Formula & Symmetry & Case & Functional & Remark & Result & measured \\
\hline
gold (Au) & - & - & r²SCAN & - & ν (Hill average) 0.440; polycrystalline P-wave velocity 3.115 km/s; shear sound speed (polycrystalline) 1.019 km/s; Debye characteristic temperature from elastic data 132.8 K & Poisson's ratio 0.42 (fcc, as drawn), longitudinal speed of sound 3240 m/s (293 K, hard drawn), transverse speed of sound 1.2 km/s (293 K, hard drawn), Debye temperature 165 K (fcc) \\
Li3AuO & No. 221 & - & PW91 & - & ν (Hill average) 0.241; polycrystalline P-wave velocity 3.932 km/s; shear sound speed (polycrystalline) 2.295 km/s; Debye characteristic temperature from elastic data 326.7 K & - \\
B1 scandium nitride & - & - & LDA & - & ν (Hill average) 0.190; polycrystalline P-wave velocity 10.00 km/s; shear sound speed (polycrystalline) 6.184 km/s; Debye characteristic temperature from elastic data 916.5 K & Debye temperature 721 K \\
cobalt (Co) & No. 227 & - & r²SCAN & - & ν (Hill average) 0.305; polycrystalline P-wave velocity 6.053 km/s; shear sound speed (polycrystalline) 3.206 km/s; Debye characteristic temperature from elastic data 476.2 K & Co (P63/mmc): Poisson's ratio 0.3, transverse speed of sound 3000 m/s, Debye temperature 385 K (moderate-temperature value); Co (hcp, P63/mmc): longitudinal speed of sound 5730 m/s (293 K) \\
Cs2AgGaF6 & No. 225 & - & GGA-PBEsol & - & ν (Hill average) 0.375; polycrystalline P-wave velocity 3.565 km/s; shear sound speed (polycrystalline) 1.593 km/s; Debye characteristic temperature from elastic data 209.0 K & - \\
silicon (Si) & - & - & LDA & - & ν (Hill average) 0.231; Vickers hardness (empirical model) 9.545 GPa; polycrystalline P-wave velocity 8.739 km/s; shear sound speed (polycrystalline) 5.168 km/s; Debye characteristic temperature from elastic data 631.0 K & Poisson's ratio 0.27 (298 K), Vickers hardness 12 GPa, longitudinal speed of sound 9 km/s (293 K), transverse speed of sound 5.84 km/s, Debye temperature 640 K \\
cubic cadmium sulfide & No. 216 & - & LDA & - & ν (Hill average) 0.375; polycrystalline P-wave velocity 4.312 km/s; shear sound speed (polycrystalline) 1.926 km/s; Debye characteristic temperature from elastic data 225.1 K & CdS (P63mc): longitudinal speed of sound 4.25 km/s (single crystal, low temperature, resonant Brillouin scattering); CdS (hexagonal, P63mc): Poisson's ratio 0.38 (293 K, polycrystal average from single-crystal data), Debye temperature 215 K; CdS (hexagonal, class 6mm, P63mc): transverse speed of sound 1800 m/s, or 1.8 km/s (piezoelectrically stiffened shear mode v4D) \\
HfZn2 & No. 227 & lattice fixed to that of HfCo2 & GGA-PBEsol & doubtful & ν (Hill average) 0.321 & - \\
LaSn3 & Pm-3m & on the lattice of LaPb3 & GGA-PBE & - & ν (Hill average) 0.280; polycrystalline P-wave velocity 2.947 km/s; shear sound speed (polycrystalline) 1.630 km/s; Debye characteristic temperature from elastic data 172.4 K & unstrained LaSn3 (Pm-3m): Debye temperature 205 K (calorimetric, experimental value quoted from Bucher et al.) \\
NaCl-type hafnium carbide & - & - & GGA-PBEsol & - & ν (Hill average) 0.199; polycrystalline P-wave velocity 6.302 km/s; shear sound speed (polycrystalline) 3.862 km/s; Debye characteristic temperature from elastic data 549.7 K & Poisson's ratio 0.18 (cubic), Debye temperature 553 K (from elastic constants, per gram-atom of alloy) \\
fluorite-type tin dioxide & - & lattice fixed to that of ZrO2 & GGA-PBEsol & - & ν (Hill average) 0.363 & unstrained SnO2 (P42/mnm): Poisson's ratio 0.291 (polycrystal, 293 K) \\
nickel (Ni) & - & - & GGA-PBE & doubtful & ν (Hill average) 0.295; polycrystalline P-wave velocity 5.996 km/s & Poisson's ratio 0.31 (293 K), longitudinal speed of sound 5.63 km/s (293 K, isotropic solid) \\
cuprous oxide (Cu2O) & No. 224 & - & PBEsol+SOC & - & ν (Hill average) 0.479; polycrystalline P-wave velocity 4.681 km/s; shear sound speed (polycrystalline) 0.930 km/s; Debye characteristic temperature from elastic data 136.2 K & Poisson's ratio 0.454 (single crystal, ultrasonic), longitudinal speed of sound 4.5 km/s (single crystal), Debye temperature 187.8 K (cubic, single crystal, 293 K, from elastic constants, from Hill average of single-crystal elastic constants, ultrasonic pulse) \\
BiTiO3 & No. 221 & - & GGA-PBEsol & - & ν (Hill average) 0.380; polycrystalline P-wave velocity 5.582 km/s; shear sound speed (polycrystalline) 2.455 km/s; Debye characteristic temperature from elastic data 359.8 K & - \\
LaIn3 & No. 221 & - & GGA-PBE & - & ν (Hill average) 0.263; polycrystalline P-wave velocity 3.507 km/s; shear sound speed (polycrystalline) 1.989 km/s; Debye characteristic temperature from elastic data 217.9 K & Debye temperature 170 K (AuCu3 type, calorimetric, fit to heat capacity over 7-300 K) \\
bunsenite (nickel oxide) & - & - & GGA-PBE & not the ground state & ν (Hill average) 0.335; polycrystalline P-wave velocity 6.478 km/s; shear sound speed (polycrystalline) 3.230 km/s; Debye characteristic temperature from elastic data 509.1 K & Poisson's ratio 0.28 (single crystal, 298 K), longitudinal speed of sound 6.6 km/s (293 K), transverse speed of sound 3.68 km/s (293 K), Debye temperature 595 K (NaCl structure, calorimetric) \\
Mg3GaAs & No. 221 & - & GGA-PBEsol & - & ν (Hill average) 0.328; polycrystalline P-wave velocity 4.473 km/s; shear sound speed (polycrystalline) 2.261 km/s; Debye characteristic temperature from elastic data 259.6 K & - \\
perovskite-type LaRh3B & - & at p = 4 GPa & r²SCAN & - & ν (Hill average) 0.337; polycrystalline P-wave velocity 5.375 km/s; shear sound speed (polycrystalline) 2.666 km/s; Debye characteristic temperature from elastic data 360.2 K & - \\
ordered CsI0.5Br0.5 & No. 225 & - & r²SCAN & - & ν (Hill average) 0.288; polycrystalline P-wave velocity 2.262 km/s; shear sound speed (polycrystalline) 1.234 km/s; Debye characteristic temperature from elastic data 115.1 K & - \\
cadmium pyrotantalate (Cd2Ta2O7) & No. 227 & - & GGA-PBEsol & - & ν (Hill average) 0.278; polycrystalline P-wave velocity 5.855 km/s; shear sound speed (polycrystalline) 3.246 km/s; Debye characteristic temperature from elastic data 460.7 K & - \\
ordered Sn0.5Si0.5O2 & No. 216 & - & GGA-PBE & - & ν (Hill average) 0.391; polycrystalline P-wave velocity 7.027 km/s; shear sound speed (polycrystalline) 2.973 km/s; Debye characteristic temperature from elastic data 352.6 K & - \\
B1 indium nitride & - & - & GGA-PBE & - & ν (Hill average) 0.250; polycrystalline P-wave velocity 5.873 km/s; shear sound speed (polycrystalline) 3.392 km/s; Debye characteristic temperature from elastic data 473.6 K & InN (P63mc): Debye temperature 660 K (calorimetric, fit over narrow temperature range, heat capacity Debye fit) \\
cubic SrWO3 & - & lattice fixed to that of BaWO3 & GGA-PBEsol & - & ν (Hill average) 0.319; polycrystalline P-wave velocity 5.812 km/s; shear sound speed (polycrystalline) 2.997 km/s; Debye characteristic temperature from elastic data 424.6 K & - \\
IrAl3 & No. 221 & - & GGA-PBEsol & - & ν (Hill average) 0.325; polycrystalline P-wave velocity 5.641 km/s; shear sound speed (polycrystalline) 2.870 km/s; Debye characteristic temperature from elastic data 395.0 K & - \\